monoclinic Sc2InAlO6 (scandium indium aluminum oxide) (space group Cm, monoclinic) / PBEsol / a 12.87 Å / unit-cell parameter b 3.208 Å / unit-cell parameter c 6.164 Å / calculated density 4.405 g cm⁻³ / average nearest-neighbor distance ⟨dNN⟩ 1.916 Å / β (conventional cell) 103.9 °
Al2SeS, ultrathin sheet / PBEsol / a 3.629 Å / unit-cell parameter b 6.277 Å / thickness between the outermost atoms 5.022 Å
stishovite (SiO2) (space group P42/mnm), B substituting for Si, 1 in 8 / PBE / a 4.291 Å / unit-cell parameter c 2.667 Å / average bond length at the dopant site (6 nearest neighbors) 1.940 Å / relative change in volume per atom 1.688 %
orthorhombic TaSbO5 (space group Amm2, orthorhombic), substitutional vanadium on the Sb site, site fraction 1/4 / PBE / a 3.848 Å / unit-cell parameter b 3.864 Å / unit-cell parameter c 13.07 Å / average bond length at the dopant site (6 nearest neighbors) 1.944 Å / relative change in volume per atom -1.807 %
α-CsCl (space group Pm-3m) / PBEsol / a 4.071 Å / calculated density 4.143 g cm⁻³ / average nearest-neighbor distance ⟨dNN⟩ 3.526 Å / shortest nearest-neighbor distance 3.526 Å; vs experiment: a = 4.12 Å (cubic CsCl type, quoted experimental value), density 3.988 g/cm³ (single crystal, 298 K)
tetragonal CaCdO2 (calcium cadmium oxide) (space group P4/mmm, tetragonal), substitutional Al on the Cd site (AlCd), +3.6% biaxial strain in the (001) plane, 1/8 doping / PBE / a 3.521 Å / unit-cell parameter c 4.615 Å / average bond length at the dopant site (6 nearest neighbors) 2.048 Å / relative change in volume per atom -1.130 %
Bi2Sb2SeTe5, ultrathin sheet / PBEsol / a 4.240 Å / unit-cell parameter b 7.349 Å / thickness between the outermost atoms 7.461 Å
orthorhombic TaAlB4 (tantalum aluminum boride) (space group Pmmm, orthorhombic) / PBE / a 3.034 Å / unit-cell parameter b 3.327 Å / unit-cell parameter c 5.273 Å
Remeika phase Ca3Rh4Sn13, substitutional Pb on the Sn site (PbSn) (12-fold site), site fraction 1/26 / r2SCAN / a 9.762 Å / average bond length at the dopant site (12 nearest neighbors) 3.396 Å / relative change in volume per atom 0.143 %
rhombohedral HfTi4N5 (hafnium titanium nitride) (space group R-3m, rhombohedral) / r2SCAN / a 3.046 Å / unit-cell parameter c 37.09 Å
orthorhombic GaAl2PAs2 (space group Imm2, orthorhombic) / PBE / a 4.003 Å / unit-cell parameter b 12.00 Å / unit-cell parameter c 5.657 Å
rhombohedral intermetallic AlCu (space group R-3m, rhombohedral) / PBE / a 2.783 Å / unit-cell parameter c 12.37 Å
orthorhombic Ag3Pb3AuSb (silver lead gold antimonide) (space group Pmm2, orthorhombic), substitutional Bi on the Sb site (BiSb), site fraction 1/4 / PBEsol / a 4.511 Å / unit-cell parameter b 9.166 Å / unit-cell parameter c 4.578 Å / average bond length at the dopant site (12 nearest neighbors) 3.521 Å / relative change in volume per atom 0.231 %
alpha-germanium(II) telluride (space group R3m, rhombohedral), substitutional Sb on the Ge site (SbGe), site fraction 1/16 / r2SCAN / a 4.199 Å / unit-cell parameter c 11.05 Å / average bond length at the dopant site (6 nearest neighbors) 3.116 Å / relative change in volume per atom 0.429 %
orthorhombic InAl2P2As (space group Imm2, orthorhombic) / PBEsol / a 4.000 Å / unit-cell parameter b 12.04 Å / unit-cell parameter c 5.663 Å
orthorhombic zirconium diarsenide (space group Pnma, orthorhombic) / PBEsol / a 6.768 Å / unit-cell parameter b 3.667 Å / unit-cell parameter c 9.020 Å / calculated density 7.152 g cm⁻³ / average nearest-neighbor distance ⟨dNN⟩ 2.711 Å / As–neighbour distance averaged over the 7 closest atoms 2.800 Å; vs experiment: a = 6.801, b = 3.688, c = 9.033 Å (orthorhombic PbCl2-type, Pnma setting, quoted from earlier crystallographic work, on the paper's own axes)
trigonal Si2GeSn (space group P3m1, trigonal) / PBEsol / a 4.046 Å / unit-cell parameter c 6.748 Å / calculated density 4.297 g cm⁻³ / average nearest-neighbor distance ⟨dNN⟩ 2.454 Å / smallest separation between two non-hydrogen atoms 2.409 Å
orthorhombic intermetallic Ti2Mo5 (space group Fmmm, orthorhombic), substitutional Ta on the Mo site (TaMo) (next to 6 Mo and 2 Ti), 10% Ta doping / PBEsol / a 3.141 Å / unit-cell parameter b 4.511 Å / unit-cell parameter c 30.74 Å / average bond length at the dopant site (8 nearest neighbors) 2.771 Å / relative change in volume per atom 1.243 %
orthorhombic ZrTiSi2 (zirconium titanium silicide) (space group Pmn21, orthorhombic) / PBE / a 3.727 Å / unit-cell parameter b 6.773 Å / unit-cell parameter c 5.183 Å / calculated density 4.957 g cm⁻³ / average nearest-neighbor distance ⟨dNN⟩ 2.545 Å / shortest nearest-neighbor distance 2.442 Å
orthorhombic MgGe2O5 (space group Cmcm, orthorhombic) / PBE / a 3.662 Å / unit-cell parameter b 9.814 Å / unit-cell parameter c 9.834 Å / calculated density 4.691 g cm⁻³ / average nearest-neighbor distance ⟨dNN⟩ 1.886 Å / Mg–neighbour distance averaged over the 6 closest atoms 2.087 Å
BaPd2SbBi (space group Pmm2), Au substituting for Pd (site 1 of 4), 25% Au / PBE / a 4.897 Å / unit-cell parameter b 4.917 Å / unit-cell parameter c 11.04 Å / average bond length at the dopant site (4 nearest neighbors) 2.847 Å / relative change in volume per atom 2.055 %
AgCuIn4 (space group Cmme) / PBEsol / a 5.392 Å / unit-cell parameter b 9.441 Å / unit-cell parameter c 9.630 Å / calculated density 8.546 g cm⁻³ / average nearest-neighbor distance ⟨dNN⟩ 2.786 Å / shortest nearest-neighbor distance 2.696 Å
cubic Sr3CdF8 (strontium cadmium fluoride) (space group Pm-3m, cubic), substitutional Hg on the Cd site (HgCd), site fraction 1/4 / PBE / a 5.777 Å / average bond length at the dopant site (8 nearest neighbors) 2.488 Å / relative change in volume per atom 0.592 %
stannite CuZn2GaS4, substitutional Ag on the Zn site (AgZn), site fraction 1/8 / r2SCAN / a 5.358 Å / unit-cell parameter c 10.75 Å / average bond length at the dopant site (4 nearest neighbors) 2.473 Å / relative change in volume per atom 1.153 %